First-principles data

formula  symmetry  case  functional  remark  result  measured
RbKPb₂As₂  #156  -  DFT-HSE06  -  theoretical largest spacing between adjacent energy levels near the Fermi level 0.656 eV; theoretical energy of the lowest unoccupied state relative to the highest occupied state 0.656 eV  -
CsRbSn2O3  R-3m  S substituting for O, 1 in 12  DFT-HSE06  -  theoretical largest spacing between adjacent energy levels near the Fermi level 1.664 eV; theoretical energy of the lowest unoccupied state relative to the highest occupied state 1.664 eV  -
NaBa₃RuO₆  #167  iron on the ruthenium site, on 1 of 4 sublattice sites  DFT-r2SCAN  not the ground state  theoretical largest spacing between adjacent energy levels near the Fermi level 1.178 eV; theoretical energy of the lowest unoccupied state relative to the highest occupied state 1.178 eV  -
Ba₂BO₃Br  #164  gallium on the boron site, on 1 of 6 sublattice sites  DFT-r2SCAN  -  theoretical largest spacing between adjacent energy levels near the Fermi level 3.796 eV; theoretical energy of the lowest unoccupied state relative to the highest occupied state 3.796 eV  -
BaNiO₂  #63  rhodium on the nickel site, on 1 of 8 sublattice sites  LC-ωPBE  -  theoretical largest spacing between adjacent energy levels near the Fermi level 7.137 eV; theoretical energy of the lowest unoccupied state relative to the highest occupied state 7.137 eV; total spin magnetic moment of the cell 1 Bohr magnetons; maximum spin magnetic moment on a single atom 0.637 Bohr magnetons  -
Fr2YInI6  Fm-3m  Cl substituting for I, 1 in 24  DFT-HSE06  -  theoretical largest spacing between adjacent energy levels near the Fermi level 3.230 eV; theoretical energy of the lowest unoccupied state relative to the highest occupied state 3.230 eV  -
Cd₄S₃Se  #160  mercury on the cadmium site (site 1 of 8), on 1 of 24 sublattice sites  DFT-HSE06  -  theoretical largest spacing between adjacent energy levels near the Fermi level 1.577 eV; theoretical energy of the lowest unoccupied state relative to the highest occupied state 1.577 eV  -
MgCd4Se2Te3  Cm  neutral Se-on-Te antisite (next to 3 Cd and 1 Mg), 30-atom cell  DFT (LDA)  -  theoretical largest spacing between adjacent energy levels near the Fermi level 0.598 eV; theoretical energy of the lowest unoccupied state relative to the highest occupied state 0.598 eV  -
alamosite (lead metasilicate)  -  neutral missing lead atom (site 3 of 3), 60 atoms per supercell  DD-RSH-CAM  -  theoretical largest spacing between adjacent energy levels near the Fermi level 4.013 eV; theoretical energy of the lowest unoccupied state relative to the highest occupied state 0.734 eV  -
tetradymite-type Sb₂SeTe₂  -  hafnium on the antimony site, on 1 of 14 sublattice sites  r2SCAN+D3(BJ)  -  theoretical largest spacing between adjacent energy levels near the Fermi level 0.564 eV; theoretical energy of the lowest unoccupied state relative to the highest occupied state 0.000 eV  undoped Sb2SeTe2 (R-3m): band gap 0.34 eV (296 K, optical transmission)
Mg₂Al₃GaO₈  #8  -  GW (G₀W₀@PBEsol)  -  theoretical largest spacing between adjacent energy levels near the Fermi level 6.432 eV; theoretical energy of the lowest unoccupied state relative to the highest occupied state 6.432 eV  -
NaLiSiH₆  #149  neutral sodium-on-lithium antisite, 72 atoms per supercell  GW (G₀W₀@r2SCAN)  -  theoretical largest spacing between adjacent energy levels near the Fermi level 4.755 eV; theoretical energy of the lowest unoccupied state relative to the highest occupied state 4.755 eV  -
Ga₅As₄Sb  #82  neutral gallium-on-antimony antisite, 40 atoms per supercell  DSH  -  theoretical largest spacing between adjacent energy levels near the Fermi level 0.774 eV; maximum spin magnetic moment on a single atom 0.205 Bohr magnetons  -
HfZr3O8  Cm  neutral O vacancy (site 5 of 8), 36-atom cell  HISS  -  theoretical largest spacing between adjacent energy levels near the Fermi level 4.198 eV; theoretical energy of the lowest unoccupied state relative to the highest occupied state 2.313 eV  -
LiNb3O8  P1  neutral Nb vacancy (site 3 of 3), 36-atom cell  DFT (LDA)  -  theoretical largest spacing between adjacent energy levels near the Fermi level 1.486 eV; theoretical energy of the lowest unoccupied state relative to the highest occupied state 0.018 eV  undoped LiNb3O8 (P21/c): band gap 3.89 eV (powder, optical absorption edge)
chalcopyrite silver gallium sulfide  -  -  r2SCAN+rVV10+SOC  -  theoretical largest spacing between adjacent energy levels near the Fermi level 1.557 eV; theoretical energy of the lowest unoccupied state relative to the highest occupied state 1.557 eV  band gap 2.6 eV